Calculated properties

At the PBEsol level, RaCrS₂ [P4/nmm] (remark: without LO-TO splitting) shows a highest zone-center phonon frequency of 321 cm⁻¹.
At the MACE-MPA-0 (machine-learned potential) level, LaLi₂BiS₄ [P2/m] (remark: without LO-TO splitting) shows a highest zone-center phonon frequency of 270 cm⁻¹.
At the LDA level, CO₂-III [Cmce] (pressurized to 4 GPa) (remark: without LO-TO splitting) shows a highest zone-center phonon frequency of 2396 cm⁻¹. In experiments on CO2 (alpha-CO2 (cubic), Pa-3), the highest zone-centre phonon is 2344 cm⁻¹ (film, 65 K, infrared transmission spectroscopy).
According to r2SCAN+D3(BJ)-ATM, BaSr₂Bi₂O₆ [I4/mmm] (remark: without LO-TO splitting) has a highest zone-center phonon frequency of 640 cm⁻¹.
At the MACE-MPA-0 (machine-learned potential) level, Ta₃WSi₂C₆ [P3m1] (remark: without LO-TO splitting) shows a highest zone-center phonon frequency of 622 cm⁻¹.
According to LDA, Ba₂ZnO₃ [P3̄m1] (remark: without LO-TO splitting) has a highest zone-center phonon frequency of 448 cm⁻¹.
At the PBEsol level, LaRhPtSi₂ [P4/nmm] (remark: without LO-TO splitting) shows a highest zone-center phonon frequency of 368 cm⁻¹.
At the PET-OMat-S (machine-learned potential) level, Ni₄Sn [R3̄m] (remark: without LO-TO splitting) shows a highest zone-center phonon frequency of 256 cm⁻¹.
At the SevenNet-0 (machine-learned potential) level, Ir₇Zn [Fm3̄m] (remark: without LO-TO splitting) shows a highest zone-center phonon frequency of 159 cm⁻¹.
According to SevenNet-l3i5 (machine-learned potential), TaNiGa [F4̄3m] (remark: without LO-TO splitting) has a highest zone-center phonon frequency of 234 cm⁻¹.
According to PBEsol, InGaMgO₄ [R3m] (remark: without LO-TO splitting) has a highest zone-center phonon frequency of 646 cm⁻¹.
At the MACE-MPA-0 (machine-learned potential) level, KBiSn2O6 [R3] (remark: without LO-TO splitting) shows a highest zone-center phonon frequency of 648 cm⁻¹.
According to r2SCAN, ordered Mg₀.₂₅Hg₀.₇₅Se₀.₇₅Te₀.₂₅ [Amm2] (remark: without LO-TO splitting) has a highest zone-center phonon frequency of 249 cm⁻¹.
At the r2SCAN+D3(BJ) level, CH₇F₅N₆O₂S [P1̄] (pressurized to 2 GPa) (remark: without LO-TO splitting) shows a highest zone-center phonon frequency of 3697 cm⁻¹.
According to PBEsol, Sc₄PtAuAg₆ [I4mm] (remark: without LO-TO splitting) has a highest zone-center phonon frequency of 244 cm⁻¹.
At the PET-OMat-S (machine-learned potential) level, Zr₃Pt₄Sb₄ [I4̄2m] (remark: without LO-TO splitting) shows a highest zone-center phonon frequency of 221 cm⁻¹.
At the rVV10 level, C₁₄H₁₄N₄O₆ [P1̄] (pressurized to 3 GPa) (remark: without LO-TO splitting) shows a highest zone-center phonon frequency of 3321 cm⁻¹.
At the r2SCAN level, Hf₄IrZn₃ [Pmmm] (remark: without LO-TO splitting) shows a highest zone-center phonon frequency of 210 cm⁻¹.
According to rVV10, naphthalene (C₁₀H₈) (remark: without LO-TO splitting) has a highest zone-center phonon frequency of 3109 cm⁻¹.
At the SevenNet-l3i5 (machine-learned potential) level, Cu2HgSiSeS2Te [Cm] (remark: without LO-TO splitting) shows a highest zone-center phonon frequency of 450 cm⁻¹.
At the r2SCAN level, Fe₃GaZn₂ [P4/mmm] (remark: without LO-TO splitting) shows a highest zone-center phonon frequency of 244 cm⁻¹.
According to MACE-MPA-0 (machine-learned potential), ferroselite (FeSe₂) (remark: without LO-TO splitting) has a highest zone-center phonon frequency of 239 cm⁻¹.
According to r2SCAN, Fe₄AuGeC₂ [P6̄m2] (remark: without LO-TO splitting) has a highest zone-center phonon frequency of 604 cm⁻¹.
According to SevenNet-l3i5 (machine-learned potential), Ta₂Mo₅ [I4/mmm] (remark: without LO-TO splitting) has a highest zone-center phonon frequency of 210 cm⁻¹.
At the r2SCAN level, Pd₅P [C2/m] (remark: without LO-TO splitting) shows a highest zone-center phonon frequency of 373 cm⁻¹.
At the PBEsol level, Cd₃Be₂S₅ [Imm2] (remark: without LO-TO splitting) shows a highest zone-center phonon frequency of 557 cm⁻¹.
At the SevenNet-l3i5 (machine-learned potential) level, NaSnTe₂ [I4/mcm] (remark: without LO-TO splitting) shows a highest zone-center phonon frequency of 135 cm⁻¹.
At the MACE-MPA-0 (machine-learned potential) level, Ba₂Mo₂PO₅ [P4/mmm] (remark: without LO-TO splitting) shows a highest zone-center phonon frequency of 378 cm⁻¹.
At the r2SCAN level, Hg4SSe2Te [P-4m2] (remark: without LO-TO splitting) shows a highest zone-center phonon frequency of 220 cm⁻¹.
According to PET-OMat-S (machine-learned potential), ScHfMn4 [P4/mmm] (remark: without LO-TO splitting) has a highest zone-center phonon frequency of 275 cm⁻¹.
According to PBEsol, Ba₂Mo₂NO₅ [P4/mmm] (remark: without LO-TO splitting) has a highest zone-center phonon frequency of 664 cm⁻¹.
At the rVV10 level, C₃H₂₀N₄O₁₀ [Fmm2] (pressurized to 3 GPa) (remark: without LO-TO splitting) shows a highest zone-center phonon frequency of 3379 cm⁻¹.